First-principles data

| crystal | space group | case | experiment | method | remark | volume [Å³/atom] |
|---|---|---|---|---|---|---|
| La4ZnAs4O | No. 215 | -3% biaxial strain in the (001) plane | - | SevenNet-l3i5+D3(BJ) (machine-learned potential) | - | 24 |
| W2Mo2Se5Te3 | No. 156 | - | - | PBE+D3(BJ) | - | 21 |
| Mg5HgS6 | No. 156 | - | - | PET-OMat-S (machine-learned potential) | - | 24 |
| rutile TiO2 | P42/mnm | +1.5% biaxial strain in the (110) plane | unstrained TiO2 (P42/mnm): volume 10.41 Å³/atom (diffraction) | GFN1-xTB (tight binding) | - | 9 |
| CdMnTi2O6 | R-3 | R-3 order with 0% unlike pairs | - | SevenNet-l3i5 (machine-learned potential) | not the ground state | 12 |
| MoP | P-6m2 | - | volume 14.35 Å³/atom (diffraction) | DFT-r2SCAN | - | 14 |
| CoNi4Cu5 | No. 187 | +1.5% biaxial strain in the (0001) plane | - | PET-OMat-S (machine-learned potential) | - | 11 |
| Co2NiSi6 | No. 139 | -0.8% biaxial strain in the (110) plane | - | DFT-PBE | - | 13 |
| HfO2 | No. 137 | at 3 GPa | HfO2 (P21/c) at ambient pressure: volume 11.53 Å³/atom (diffraction) | PET-OMat-S+D3(BJ) (machine-learned potential) | - | 11 |
| Ti3Ta2Ru4Cu | P4mm | - | - | DFT-PBEsol | - | 15 |
| Pb2SeTe | P4mm | -1% uniaxial strain along [001] | - | DFT (LDA) | - | 30 |
| CoAl5 | No. 167 | - | - | DFT-PBE | - | 15 |
| NaNbS2 | No. 194 | - | volume 17.81 Å³/atom (diffraction) | revPBE | - | 18 |
| tetragonal PbTiO3 | No. 99 | at 5 GPa | PbTiO3 (P4mm) at ambient pressure: volume 12.63 Å³/atom (diffraction) | DFT-PBEsol | - | 12 |
| Sn3GeSi | R3m | -3% biaxial strain in the (0001) plane | - | DFT-PBE | - | 29 |
| Hg2SeTe | No. 166 | - | - | DFT-PBEsol | - | 25 |